Simulation summary

According to DFT-r2SCAN, a neutral O vacancy (next to 1 Ta and 1 Ti) in MgTiTa2O8 (C2) (24-atom cell) has a mean radial displacement of the defect's first coordination shell (positive outward) of -0.076 Å and a largest displacement magnitude among host-lattice atoms of 0.610 Å. According to DFT-r2SCAN, In substituting for Sn in Zn2Sn2AsSb3 (C2) (1 in 8) has an a-axis lattice constant of 13.90 Å, a lattice parameter b of 6.185 Å, a c of 6.181 Å, a mean dopant–neighbour distance over the 4 closest atoms of 2.775 Å and a lattice volume change on a per-atom basis of -0.319 %. According to rVV10, a neutral V interstitial in TaV3Te8 (P-6m2) (36-atom cell, from the pure elements) has a formation energy of 0.64 eV. According to WC, the (010) facet of CuLaO3 (Pbcm) (19.0 Å film) (remark: doubtful: it includes the strain energy of another functional's geometry) has a surface energy per unit area of 1.15 J/m^2. At the PET-OMat-S+D3(BJ) (machine-learned potential) level, ordered WS1.4Se0.6 (Cm) shows a bulk modulus of 58 GPa. According to rev-vdW-DF2, a 2D sheet of alpha-SeSn (1 layer) has a CBM depth below vacuum of 3.55 eV. Experimentally, SeSn (orthorhombic (GeS-type, Pnma)) has an electron affinity of 4.03 eV ((100) face, photoemission plus optical absorption). At the DFT-PBEsol level, the (100) facet of Mo2N3Ti2 (I4/mmm) (10.5 Å film) shows an electron work function of 3.47 eV. According to DFT-PBEsol, IrTiZn2 (F-43m) (remark: without LO-TO splitting) has a maximum zone-center phonon frequency (no LO-TO splitting) of 257 cm-1. According to PET-OMAD-S (machine-learned potential), a neutral gallium-on-calcium antisite (Ga(Ca)) in Ca2Ga7Zn (P-4m2) (30-atom cell, from the pure elements) has a formation energy of 2.44 eV. According to DFT-r2SCAN, the (100) facet of O6PtSr2Ti (I4/m) (8.2 Å film) has an ionization energy of 5.59 eV. At the HSE06+D3 level, a 2D sheet of HfSe3 (P2_1/m) (1 layer) shows a calculated Eg of 1.19 eV. Measurements on bulk HfSe3 (ZrSe3 type, P21/m) find an optical gap of 1.02 eV (diffuse reflectance spectroscopy). At the r²SCAN+D3(BJ)-ATM level, lithium at the copper position (Li(Cu)) (site 5 of 5) in AgCu7 (P2/m) (1 in 28) shows an average DOS within approximately ±0.4 eV of the Fermi level of 0.279 states/eV per atom. According to HSE12s, the (110) surface of Fe5Pt2PdNi2 (Pmmm) (4.3 Å film) (remark: doubtful: the cells may be in different spin or electronic states, so their differences needn't come from the stated change) has a magnetic moment of 2.02 μ_B/atom. At the DFT-HSE06 level, a neutral missing silicon atom (V(Si)) (10-fold site) in Mo3Si4 (I4/mmm) (35-atom cell, Mo-rich) (remark: doubtful: it includes the strain energy of another functional's geometry) shows a formation energy of 2.22 eV. At the DFT-HSE06 level, orthorhombic S2Si (Ibam) shows a calculated width of the largest electronic gap close to EF of 3.881 eV and a calculated HOMO-LUMO gap of 3.881 eV. At the DFT-HSE06 level, ZnSnO3 (Pnma) shows a calculated Eg of 3.06 eV. As measured, ZnSnO3 (R-3) has an optical gap of 3.7 eV (at an unstated temperature, by optical absorption). According to DFT (LDA), silicon at the carbon position (Si(C)) in CIn2NV4 (P-3m1) (1 in 4) (remark: doubtful: it includes the strain energy of another functional's geometry) has a ΔE_sub of 3.39 eV. At the DFT-r2SCAN level, a neutral missing chlorine atom (V(Cl)) in Cl6Cs2TiTl (R-3) (30-atom cell) shows a total spin moment ms of the cell of 4 Bohr magnetons and a largest local magnetic moment (spin contribution) of 1.256 Bohr magnetons. At the PET-OMAD-S (machine-learned potential) level, MoNb2Ti4 (P-1) shows a volume of 16.5 A^3/atom. According to HISS, nickel at the zinc position (Ni(Zn)) (site 1 of 3) in InPt3Sr2Zn4 (C222) (1 in 12) has an average DOS within approximately ±0.4 eV of the Fermi level of 0.313 states/eV per atom. At the vdW-DF-C09 level, zinc at the gallium position (Zn(Ga)) in AuGa2 (I4/mmm) (under -1% of biaxial strain in the (001) plane, 1 in 16) shows an average DOS within approximately ±0.4 eV of the Fermi level of 0.301 states/eV per atom. According to N12, ordered CuAl0.5Ga0.5Se0.5Te1.5 (Cm) (remark: doubtful: it includes the strain energy of another functional's geometry) has a ΔEf of -0.27 eV per atom. According to HSE06+D3, a neutral S-on-Se antisite (site 3 of 3) in Ga8Se3S5 (P3m1) (48-atom cell) has a mean radial displacement of the defect's first coordination shell (positive outward) of -0.053 Å and a largest displacement magnitude among host-lattice atoms of 0.053 Å. According to r²SCAN+rVV10, a neutral missing fluorine atom (V(F)) in alpha-PbO2-type F2Mn (24-atom cell, F-rich) (remark: doubtful: it includes the strain energy of another functional's geometry) has a formation energy of 6.02 eV.